Calculated properties

We ran GGA-PBEsol on LuP5Y4 (I4/m) (+2% biaxial strain in the (001) plane) and found that its volume is 22 Å3/atom. We ran MACE-MPA-0 (machine-learned potential) on Eu2ZnH6 (P-3m1) and found that its volume is 11 Å3/atom. When Se2Ti (P4_2/mnm) is calculated with r²SCAN, the volume is 23 Å3/atom. Measurements on Se2Ti (P-3m1) find a volume of 21.60 Å³/atom (diffraction). We ran PET-OMAD-S (machine-learned potential) on WTi2IrO8 (Cmm2) (+0.75% uniaxial strain along [001]) and found that its volume is 11 Å3/atom.